formula	space group	experimental value	theory	remark	result
monoclinic Gd₂O₃	P2₁/m	-	BEEF-vdW	-	largest atomic moment 6.84 μB; magnetisation 0.00 T; lead of parallel spins over the best other order -5 meV per magnetic atom
orthorhombic Ti₇C₄Bi₃	Immm	-	DFT (PBEsol)	the magnetic order is undecided	largest atomic moment 0.13 μB; magnetisation 0.02 T; size of the spin polarisation at Fermi level 7 %; lead of parallel spins over the best other order 2 meV per magnetic atom
orthorhombic Cu₂Y₂O₅	Pna2₁	-	r2SCAN+U+rVV10	the magnetic order is undecided	largest atomic moment 0.67 μB; magnetisation 0.00 T; lead of parallel spins over the best other order 0.0 meV per magnetic atom
FeIr(BO3)2	R-3	-	r2SCAN+U	-	largest atomic moment 4.02 μB; magnetisation 0.00 T; lead of parallel spins over the best other order -4 meV per magnetic atom
MoHg7P13	P-3	-	r2SCAN+rVV10	the magnetic order is undecided	largest atomic moment 1.76 μB; magnetisation 0.00 T; lead of parallel spins over the best other order -1 meV per magnetic atom
Ti8Ga2C4Bi3	R3m	-	DFT (r2SCAN)	the magnetic order is undecided	largest atomic moment 0.14 μB; magnetisation 0.03 T; size of the spin polarisation at Fermi level 25 %
orthorhombic Sc₃SiC	Cmcm	-	DFT (r2SCAN)	the magnetic order is undecided	largest atomic moment 0.20 μB; magnetisation 0.16 T; size of the spin polarisation at Fermi level 13 %
cubic Co₅CuTe₈	F-43m	-	DFT (r2SCAN)	-	largest atomic moment 1.81 μB; magnetisation 0.08 T; size of the spin polarisation at Fermi level 40 %; lead of parallel spins over the best other order 47 meV per magnetic atom
TlGdW2O8	I-4	-	DFT (r2SCAN)	the magnetic order is undecided	largest atomic moment 6.92 μB; magnetisation 0.47 T; lead of parallel spins over the best other order -1 meV per magnetic atom
monoclinic Cr₆Ti₅HfC₉	Cm	-	DFT (r2SCAN)	-	largest atomic moment 1.36 μB; magnetisation 0.00 T; size of the spin polarisation at Fermi level 5 %; lead of parallel spins over the best other order -47 meV per magnetic atom
tetragonal Ga₄Co₈Sc₁₈GeSi	P4/mmm	-	DFT (r2SCAN)	the magnetic order is undecided	largest atomic moment 1.43 μB; magnetisation 0.17 T; size of the spin polarisation at Fermi level 61 %; lead of parallel spins over the best other order 1 meV per magnetic atom
rhombohedral Ba₂As	R3m	-	r2SCAN+rVV10	the magnetic order is undecided	largest atomic moment 0.05 μB; magnetisation 0.07 T; size of the spin polarisation at Fermi level 35 %
triclinic Ta₂Ti₂Sc₉C₁₁	P1	-	DFT (r2SCAN)	the magnetic order is undecided	largest atomic moment 0.04 μB; magnetisation 0.04 T; size of the spin polarisation at Fermi level 53 %
trigonal V₂Ti₂Cr₂O₉	P-3c1	-	hybrid DFT (HSE06)	-	largest atomic moment 2.41 μB; magnetisation 0.00 T
brownmillerite Fe₂Ca₂O₅	-	ordered moment = 4.5 μB (for Fe, 4.2 K)	r2SCAN+U	-	largest atomic moment 3.89 μB; magnetisation 0.00 T; lead of parallel spins over the best other order -234 meV per magnetic atom
triclinic Ta₇Fe₈MnLa₈Ca₈O₄₈	P1	-	r2SCAN+U	the magnetic order is undecided	largest atomic moment 3.91 μB; magnetisation 0.02 T; lead of parallel spins over the best other order -22 meV per magnetic atom
orthorhombic Ni₂₃Fe₂₄Y	Fmmm	-	DFT (PBEsol)	-	largest atomic moment 2.56 μB; magnetisation 1.64 T; size of the spin polarisation at Fermi level 31 %; lead of parallel spins over the best other order 60 meV per magnetic atom
(NH4)8IrO4(IO4)7	P-4	-	HSE06+D3	the magnetic order is undecided	largest atomic moment 0.59 μB; magnetisation 0.03 T
monoclinic CoMnSi₂	P2₁	-	DFT (r2SCAN)	-	largest atomic moment 1.79 μB; magnetisation 0.54 T; size of the spin polarisation at Fermi level 68 %; lead of parallel spins over the best other order 17 meV per magnetic atom
tetragonal MnO₂	I4/m	MnO2 (rutile, P42/mnm): ordered moment = 2.34 μB (for Mn, neutron scattering)	r2SCAN+U	-	largest atomic moment 2.59 μB; magnetisation 0.00 T; lead of parallel spins over the best other order -21 meV per magnetic atom
monoclinic ScGdRb₂O₄	P2/c	-	DFT (r2SCAN)	-	largest atomic moment 6.85 μB; magnetisation 0.00 T; lead of parallel spins over the best other order -2 meV per magnetic atom
orthorhombic AmF₂	Pnma	-	DFT (r2SCAN)	-	largest atomic moment 6.24 μB; magnetisation 0.00 T; lead of parallel spins over the best other order -4 meV per magnetic atom
orthorhombic Sc₂Cu₂O₅	Pna2₁	-	DFT (PBEsol)	-	largest atomic moment 0.57 μB; magnetisation 0.00 T; lead of parallel spins over the best other order -5 meV per magnetic atom
orthorhombic Nb₂TlO₅	Pnma	-	DFT (r2SCAN)	-	largest atomic moment 0.20 μB; magnetisation 0.00 T; lead of parallel spins over the best other order -16 meV per magnetic atom